Crystal; Space group; Case; Method; Remark; Result; experimental value
Th2Al; I4/mcm; -; r2SCAN meta-GGA; -; average volume per atom 28.2 Å³ per atom; -
SnMgO2; P21/m; (001) in-plane biaxial strain of -0.5%; PBE0@PBE; -; computed E_gap 3.25 eV; -
MgCd2ZnO4; Pm; -; DFT (PBEsol); -; "hole effective mass (harmonic mean over directions) 0.358 m0; G_VRH 26.50 GPa; Hill Young's modulus EH 73.54 GPa"; -
Sc3Ga2N5; C2/m; -; DFT (PBE); -; formation enthalpy -1.08 eV/atom; -
LiSr3SbO6; R-3c; -; PW91; -; average volume per atom 14.6 Å³ per atom; -
EuRh2SiP; I4/mmm; -; PBE+U; -; net magnetic moment μ 0.00 μB per atom; -
In2GaAl3N6; Cm; +1.6% axial strain in the [010] direction; DFT (PBEsol); -; "lattice constant a 11.88 Å; b-axis lattice constant 3.301 Å; c-axis length 7.766 Å; density 5.243 g/cm³; average nearest-neighbour interatomic distance 1.944 Å; shortest In nearest-neighbour distance 2.088 Å"; -
MgSiN2; R-3m; -; r2SCAN meta-GGA; -; computed minimum direct band gap 5.457 eV; MgSiN2 (Pna21): smallest direct gap = 6.35 eV (film, optical transmittance)
SiC; P-6m2; +3.6% biaxial strain in the (0001) plane; r2SCAN+rVV10; -; average electron effective mass 0.39 m0; unstrained SiC (α, wurtzite, P63mc): electron mass = 0.6 m_e
BaAl2B2O7; R32; +3% biaxial strain in (0001), no Poisson relaxation; DFT (PBEsol); doubtful; hole effective mass (harmonic mean over directions) 4.714 m0; -
half-Heusler MgCuSb; F-43m; -; DFT (PBEsol); -; average volume per atom 19.5 Å³ per atom; volume = 19.55 Å³/atom (diffraction)
MnCoB2; Pmn21; -0.5% axial strain in the [100] direction; DFT-LDA; -; net magnetic moment μ 0.49 μB per atom; unstrained Co0.5Mn0.5B (alloy, Pnma): saturation moment per atom = 0.4245 μB (VSM)
NbMoN2; P-6m2; same cell size and shape as HfMoN2; DFT (PBEsol); -; "N(E) within ~0.2 eV of EF 0.469 states/eV per atom; ⟨vF⟩ 3.815 10⁵ m/s"; -
Nb2SeTe3; P3m1; -; rev-vdW-DF2; -; average volume per atom 26.7 Å³ per atom; -
tetragonal ZrH2; -; -; PET-OMAD-S (machine-learned potential); -; average volume per atom 8.9 Å³ per atom; volume = 9.13 Å³/atom (diffraction)
Nb2TiVO8; Cm; (001) in-plane biaxial strain of -2.4%; DFT (PBEsol); -; net magnetic moment μ 0.17 μB per atom; -